We ran r²SCAN on GaMo4Se4Te4 (space group F-43m, No. 216) and found that its net magnetic moment is 0.08 μB/atom. We ran HSE on ordered Cd0.4Mg0.6Te (space group I-4m2, No. 119) and found that its calculated band gap is 2.47 eV. We ran HSE06+D3(BJ) on oxygen (space group P41212, No. 92) (pressure: 6 GPa) and found that its calculated band gap is 2.41 eV. We ran GGA-PBEsol on ordered MnCo2Sn0.75Si0.25 (space group R-3m, No. 166) and found that its formation energy is -0.18 eV/atom. We ran HSE on AgAuLa2Sn4 (space group Amm2, No. 38) and found that its density of states within about 0.2 eV of the Fermi level is 0.282 states/eV per atom. When AgCo7 (space group Fm-3m, No. 225) (in the unit cell of Rh7Ag) is calculated with BEEF-vdW, the density of states within about 0.2 eV of the Fermi level is 1.628 states/eV per atom, the spin polarisation near the Fermi level is -78.16 % and the largest spin moment on one atom is 1.877 μB. As measured, Sc0.2Al0.8N (wurtzite, P63mc) has a band gap of 5.4 eV (film, optical absorption). We ran N12 on ordered Sc0.2Al0.8N (space group Imm2, No. 44) and found that its calculated smallest direct gap is 2.780 eV. When ordered Co3Al0.5Ga0.5Si2 (space group P6/mmm, No. 191) is calculated with r²SCAN, the volume is 12.6 Å³/atom. We ran HSE06+D3 on B4CCl6O (space group R3m, No. 160) (pressure: 1 GPa) and found that its calculated band gap is 5.34 eV. When DyLi3 (space group Fm-3m, No. 225) is calculated with rMS-RPBEl (remark: doubtful: the run may have ended in a false, metastable or unconverged electronic or spin state), the net magnetic moment is 1.25 μB/atom. When C2H4FNS (space group P-1, No. 2) (pressure: 3 GPa) is calculated with HSE06+D3, the volume is 9.6 Å³/atom. We ran HSE on BaNiSn2 (space group Cmcm, No. 63) and found that its volume is 26.0 Å³/atom. We ran r²SCAN on Al2InN3 (space group Amm2, No. 38) and found that its mean electron effective mass is 0.23 m_e. When AlFe7 (space group Fm-3m, No. 225) (in the unit cell of Ni7Al) is calculated with PBEsol+SOC (remark: doubtful), the net magnetic moment is 0.88 μB/atom. We ran HSE on ordered Cd0.4Hg0.6S (space group R3m, No. 160) (under uniaxial strain of +1.2% in the [1-100] direction) and found that its volume is 26.0 Å³/atom. When B2GaO6Y (space group R-3, No. 148) is calculated with r²SCAN, the calculated smallest direct gap is 6.031 eV. We ran TASK on ordered CdPbSe1.5Te0.5 (space group P3m1, No. 156) and found that its onset of strong absorption (10 per μm) is 2.753 eV, its reflectance at 589 nm is 20.31 %, its refractive index at 589 nm is 2.641, its extinction coefficient at 589 nm is 0.019, its refractive index at 193 nm is 1.742 and its extinction coefficient at 193 nm is 1.833. When O8TiVW2 (space group Cmmm, No. 65) is calculated with PET-OMat-S (machine-learned potential) (remark: not the ground state; doubtful: it relaxed to a cell whose proportions differ from the given one's by over 8%; without LO-TO splitting), the highest zone-center phonon frequency is 861 cm-1. In the lab, Sn (I41/amd) shows a volume of 27.05 Å³/atom (diffraction). When Sn (space group C2/m) is calculated with GGA-PBEsol, the volume is 37.1 Å³/atom. We ran LDA on I6NbZr (space group P-31m, No. 162) (remark: doubtful: it includes the strain energy of another functional's geometry) and found that its formation energy is -1.23 eV/atom. We ran HSE on As2Cu3La (space group P-3m1, No. 164) (in the unit cell of LaCu3P2) and found that its calculated band gap is 0.00 eV. When kesterite-type CZGS is calculated with PET-MAD-S 1.6 (machine-learned potential), the bulk modulus is 76 GPa. When GeO8Zr3 (space group I-42m, No. 121) (pressure: 4.5 GPa) is calculated with WC, the calculated smallest direct gap is 4.197 eV. We ran GGA-PBEsol on Co3Pu (space group R-3m, No. 166) (remark: doubtful) and found that its volume is 13.3 Å³/atom. We ran r²SCAN on InN2Y (space group C2/m, No. 12) and found that its hole mass (harmonic mean over directions) is 0.629 m_e. We ran GGA-PBEsol on AlBPSb (space group P-4m2, No. 115) and found that its volume is 19.0 Å³/atom. When BrCl4Cs2IMo (space group I4mm, No. 107) is calculated with PBEsol+DMFT, the largest lasting moment of a d shell in the paramagnet is 1.909 μB and the largest instantaneous moment of a d shell is 2.322 μB. We ran optB88-vdW on CoCuIn (space group I4mm, No. 107) (pressure: 12 GPa) and found that its volume is 13.2 Å³/atom. We ran LDA on Co7W (space group Fm-3m, No. 225) and found that its density of states within about 0.2 eV of the Fermi level is 1.272 states/eV per atom, its spin polarisation near the Fermi level is -20.53 %, its shear modulus (Hill average) is 130.6 GPa, its Young's modulus (Hill average) is 338.0 GPa, its elastic constant C11 is 367.0 GPa and its elastic constant C12 is 226.8 GPa. We ran r²SCAN+rVV10 on Mn2NbTe6 (space group C2/m, No. 12) (in the unit cell of NbTi2Te6) and found that its density of states within about 0.2 eV of the Fermi level is 0.630 states/eV per atom, its spin polarisation near the Fermi level is 5.98 % and its largest spin moment on one atom is 3.471 μB. We ran LDA on Ag2CuIn2Ni (space group P3m1, No. 156) (-4.5% equibiaxial strain in (0001)) and found that its density of states within about 0.2 eV of the Fermi level is 0.315 states/eV per atom. In the lab, unstrained Pb2FeTaO6 (alloy, R3m) shows an ordered moment of 3.08 μB (for Fe, 10 K, neutron powder diffraction). We ran mBEEF on lead iron tantalate (space group Pmm2, No. 25) (under uniaxial strain of +2% in the [001] direction) (remark: not the ground state) and found that its largest spin moment on one atom is 4.126 μB.